Computed values

[PBE] TiMo (Cmmm, #65): heat of formation = -0.08 eV per atom
[r2SCAN] Y4ScGaGe2 (Cmcm, #63): net spin moment = 0.00 μB per atom
[r2SCAN] C14 MgZn2: mass density = 5.36 g/cm³, atomization energy per atom = 1.72 eV per atom, DOS at EF = 0.21 per eV per atom [measured: MgZn2 (η', distorted Ni2In (B8_2) type, P21/m): density 4.34 g/cm³ (density from lattice constants, precipitate in Al-Zn-Mg alloy, electron diffraction)]
[r2SCAN] Ru2VGa (Cmcm): net spin moment = 0.00 μB per atom
[r2SCAN] Mg2VN3 (Cmc21, #36): volume per atom = 12.0 A^3/atom
[HSE06] Ga2CrS4 (C2/m, #12): calculated smallest valence-to-conduction band separation at the same k-point = 0.90 eV
[r2SCAN+rVV10, averaged at 300 K] tetragonal TiSnO3 (P4mm): average hole effective mass = 0.52 m₀
[DD-r2SCANH with spin-orbit coupling] BaNbO2N (Ima2, #46): calculated energy gap = 1.12 eV [measured: BaNbO2N (Pm-3m): band gap 2.0 eV (powder, diffuse reflectance)]
[r2SCAN+rVV10] Sc(SCN)S (P21/m): calculated energy gap = 1.77 eV
[HSE06] TlAgTe (Pnma, #62): calculated energy gap = 1.09 eV
[r2SCAN+rVV10] BaZnH (P4/nmm, #129): net spin moment = 0.00 μB per atom
[r2SCAN] RuB2 (ruthenium diboride) (R-3m, #166): calculated energy gap = 0.00 eV [measured: RuB2 (Pmmn): band gap 0 eV (a metal, no gap)]
[r2SCAN+rVV10] LiCu2P2 (I4/mmm, #139): mass density = 4.65 g/cm³, ΔE vs. competing phases = -19 meV atom⁻¹, atomization energy per atom = 3.77 eV per atom, DOS at EF = 0.18 per eV per atom
[r2SCAN] B1 chromium nitride: mass density = 6.17 g/cm³, ΔE vs. competing phases = -321 meV atom⁻¹, atomization energy per atom = 5.00 eV per atom [measured: density 6.12 g/cm³ (fcc), cohesive energy 5.15 eV per atom (rock-salt)]
[r2SCAN+rVV10] K2NiF4-type rubidium tetrafluorozincate: net spin moment = 0.00 μB per atom
[PBEsol] LiMg3In2 (P-62m, #189): electron-phonon resistivity at 300 K along the direction of highest conductivity = 12.71 μΩ-cm, maximum-to-minimum directional resistivity ratio = 1.30, phonon-limited electrical resistivity at 77 K from the Ziman formula = 2.95 μΩ-cm, relative temperature coefficient of the electron-phonon resistivity, d(ln ρ)/dT, at 300 K = 0.35 % per K, Drude relaxation time at 300 K = 9.1 fs, unscreened plasma energy ħω_p calculated with the PBEsol functional = 5.99 eV
[HSE06] KAgTeO3 (R3c, #161): calculated energy gap = 4.08 eV
[r2SCAN] MoTc3Al2B4 (Amm2, #38): heat of formation = -0.51 eV per atom
[strained cells' stresses (r2SCAN)] MgZn5O6 (Cm, #8), temperature: 300, bands: hse06, carriers: electrons, doping: 19: longitudinal modulus used as AMSET input = 202 GPa
[r2SCAN+rVV10] TlSnAs (R3m, #160): volume per atom = 28.5 A^3/atom
[r2SCAN+rVV10] NaBa2AgO4 (I4/mmm, #139): volume per atom = 16.5 A^3/atom
[G₀W₀@r2SCAN] Ba2Ag2Te3 (R-3m, #166): calculated direct–fundamental quasiparticle gap difference (G₀W₀, electron–hole interaction neglected) = 0.02 eV
[r2SCAN+rVV10] TiB2O5 (Pnna, #52): calculated energy gap = 3.30 eV
[PBEsol with the coupling to phonons] Re2AlSi2 (I4/mmm, #139): γ = 10.00 mJ/(mol K²)
[r2SCAN] LiSi6As3 (C2/m, #12): volume per atom = 21.5 A^3/atom
[r2SCAN] KTl(SeH)2 (I4/m, #87): effective hole mass mh* along the direction of largest mass = 1.29 m₀, vertical energy spacing from the valence band edge to the next band below = 0.18 eV, minimum CB to CB+1 separation ΔE_min around the CBM = 0.64 eV, minimum VB1–VB2 splitting over states near the VBM = 0.14 eV, absolute CBM offset between spin channels = 0.00 eV, energy separation between the VBM and the opposite-spin valence band edge = 0.00 eV
[r2SCAN+D4] Hg2AsOF5 (Pm, #6): heat of formation = -1.79 eV per atom
[r2SCAN+rVV10] La6Ge2I3Br4 (C2/m, #12): mass density = 5.20 g/cm³, ΔE vs. competing phases = 29 meV atom⁻¹, atomization energy per atom = 4.60 eV per atom, DOS at EF = 0.34 per eV per atom
[r2SCAN+rVV10] Zn2GaAsTe2 (Imm2, #44): net spin moment = 0.00 μB per atom
[optB88-vdW] demicheleite-(Cl) (bismuth sulfochloride): volume per atom = 26.2 A^3/atom [measured: volume 25.33 Å³/atom (diffraction)]
[r2SCAN+rVV10] Tl3AsS3 (R3m, #160): net spin moment = 0.00 μB per atom
[r2SCAN+rVV10] CsLi2Cl3 (Cmcm, #63): heat of formation = -2.18 eV per atom